MnRh₃O₈ (R-3m) | GAM (remark: doubtful) | reflectance (589 nm): 23.09 % | refractive index at a wavelength of 589 nm: 2.550 | k (589 nm): 0.812 | refractive index at a wavelength of 193 nm: 1.338 | k (193 nm): 2.052
AgHg₂GaS₄ (I-42m) | HSE06 | calculated direct band gap: 1.216 eV
MoNi₂Zn (P4/mmm) | AM05 | near-Fermi-level density of states (DOS, window half-width ≈ 0.2 eV): 0.689 states/eV per atom | mean Fermi velocity ⟨vF⟩: 3.704 10⁵ m/s
Ba2SrTi3O9 (Amm2), -4.5% biaxial strain in the (010) plane, other dimensions held | r2SCAN | calculated direct band gap: 2.297 eV
Co5GaC2 (Immm), +1% biaxial strain in the (001) plane | HSE06 | calculated E_gap: 0.00 eV
BaSrZr3O8 (Cm) | LDA (remark: doubtful) | hole effective mass mh* harmonically averaged over directions: 3.024 m_0
Co3NiAl2 (Cm) | HISS | magnetization M: 1.01 μ_B/atom
VMo₈ (I4/mmm), +2.4% biaxial strain in the (001) plane | PBEsol | volume per atom: 15.5 A^3/atom
Ba₄Ga₆O₁₂S (I-43m), on the lattice of Sr4Ga6O12S | LDA | electron effective mass: 0.40 m_0
Al6PSb5 (Pmmm), at 1.5 GPa | LDA | calculated E_gap: 0.00 eV
Ruddlesden-Popper Ba2ZrO4 (I4/mmm), +4.5% shear strain between [001] and [100] | vdW-DF2 (remark: doubtful) | hole effective mass mh* harmonically averaged over directions: 1.843 m_0
niobium monosulfide (NbS) (P-6m2), -0.75% uniaxial strain along [1-100] | PBEsol | volume per atom: 15.1 A^3/atom; vs experiment: unstrained NbS (P-6m2): volume = 15.55 Å³/atom (diffraction)
SbBSe (R-3m) | rVV10 | ΔEf: 0.54 eV atom⁻¹
MnSe (P-3m1) | rev-vdW-DF2 (remark: not the ground state) | c12: 41.23 GPa | c13: 14.06 GPa | c33: 40.82 GPa | c44: 4.03 GPa | largest atomic spin magnetic moment: 2.321 μB | Hill-averaged Poisson ratio: 0.367
Au₂AgCu₂In (P-6m2) | SevenNet-l3i5 (machine-learned potential) | volume per atom: 16.5 A^3/atom
Hf₂SnSe₄Te₂ (C2/m), on the lattice of Hf2TiSe4Te2 | r2SCAN+D3(BJ) | near-Fermi-level density of states (DOS, window half-width ≈ 0.2 eV): 0.199 states/eV per atom